Simulation summary

Calculations on Cd2 F2 Te1 in P-3m1 with r²SCAN+rVV10 yield a volume of 19.0 Å³ per atom. Calculations on B2 NiAl in Pm-3m with r²SCAN yield a volume of 11.7 Å³ per atom. In experiments on NiAl (Pm-3m), the volume is 11.96 Å³/atom (diffraction). Calculations on Re1 W3 Zr2 in R-3m with r²SCAN yield a volume of 18.2 Å³ per atom. With r²SCAN, we obtain for tantalum monoboride in P6<sub>3</sub>/mmc a volume of 11.6 Å³ per atom. Measurements on TaB (Cmcm) find a volume of 11.21 Å³/atom (diffraction). Calculations on Sc3Hf3BeGe2 in P-62m with GGA-PBEsol yield a volume of 19.0 Å³ per atom. With r²SCAN, we obtain for Hf1 O4 Pd1 in Pnc2 a volume of 11.4 Å³ per atom. Calculations on β-zirconium monosilicide in Cmcm with GGA-PBEsol yield a volume of 17.2 Å³ per atom. When it is measured, the volume is 17.49 Å³/atom (diffraction). With r²SCAN, we obtain for Hf1 Nb2 S3 in P-62m a volume of 16.1 Å³ per atom. With r²SCAN, we obtain for Mg1 N1 Zr3 in P3m1 a volume of 19.3 Å³ per atom. Calculations on Hf1 N1 Ti3 in Pm-3m with r²SCAN yield a volume of 15.1 Å³ per atom. Calculations on C1 Ga1 Ta1 W1 in P6<sub>3</sub>mc with r²SCAN yield a volume of 13.7 Å³ per atom. Calculations on Hf9 Sn2 Zn1 in P4/mmm with r²SCAN yield a volume of 20.9 Å³ per atom. Calculations on Bi1 Hf2 O8 Y1 in P1 with r²SCAN yield a volume of 12.3 Å³ per atom. With GGA-PBEsol, we obtain for Ti3P in Pnma a volume of 15.1 Å³ per atom. Calculations on silicon(IV) oxide in I-43m with r²SCAN yield a volume of 18.7 Å³ per atom. Measurements on SiO2 (P3221) find a volume of 12.55 Å³/atom (diffraction). Calculations on Ga2 N1 Ti5 in I4/mmm with r²SCAN yield a volume of 14.5 Å³ per atom. Calculations on B2 Fe1 Mn1 in I4<sub>1</sub>md with r²SCAN yield a volume of 8.2 Å³ per atom. With r²SCAN, we obtain for magnesium monosulfide in F-43m a volume of 22.7 Å³ per atom. In experiments on MgS (Fm-3m), the volume is 17.61 Å³/atom (diffraction). With r²SCAN, we obtain for Sr3Al2O6 in I4/mmm a volume of 12.9 Å³ per atom. With r²SCAN, we obtain for Ac1 Ga5 Hf1 La4 O18 Sr1 in P1 (without spin polarization) a volume of 12.2 Å³ per atom. With r²SCAN+U, we obtain for Al1 Fe1 K1 Na1 O4 in P4<sub>1</sub> a volume of 14.2 Å³ per atom. Calculations on Hf4 Os3 Zn1 in P4/mmm with r²SCAN yield a volume of 17.2 Å³ per atom. With r²SCAN, we obtain for V3CAs in Cmcm a volume of 12.0 Å³ per atom. Experimentally, it has a volume of 12.21 Å³/atom (diffraction). With r²SCAN, we obtain for Co1 Si3 Ta8 in Cmme a volume of 15.9 Å³ per atom.